Calculated properties

Compound	Space group	System	Method	Remark	Result	measured
Cs2SiF6	Fm-3m	(110) surface, 9.4 Å film	HSE06@PBE	-	electron affinity 1.15 eV	-
tetragonal MnCrTe2 (110)	P4/mmm	11.5 Å thick	DFT (PBE)	-	net moment 2.17 μB per atom	-
trigonal ordered Cd0.5Zn0.5S0.5Se0.5	P3m1	-	HSE06 hybrid DFT	-	calculated widest gap near the Fermi level 1.726 eV; calculated gap between filled and empty levels 1.726 eV	Cd0.5Zn0.5S0.5Se0.5 (wurtzite, P63mc): band gap 2.45 eV (film, 300 K, optical transmission)
trigonal Al3PAs2 (11-20)	P3m1	9.9 Å thick	PET-OMAD-S (machine-learned potential)	-	surface energy 0.85 J/m²	-
tetragonal AuCsO	I4/mmm	-	PBE+D3(BJ)	-	volume 26.8 Å³ per atom	volume 26.54 Å³/atom (diffraction)
tetragonal ordered Ba0.25Ca0.75ZrO3	P-42m	-	DFT (PBEsol)	-	energy of formation -3.34 eV per atom	-
hexagonal Pt3Pa	P6_3/mmc	-	DFT-LDA	-	density of states within about 0.2 eV of the Fermi level 0.456 states/eV per atom	-
triclinic InSb3Se3Te3	P1	neutral Vac_Te (next to 2 In and 1 Sb), relative to the pure elements, supercell of 30 atoms	DFT-LDA	doubtful: it includes the strain energy of another functional's geometry	defect formation energy 1.28 eV	-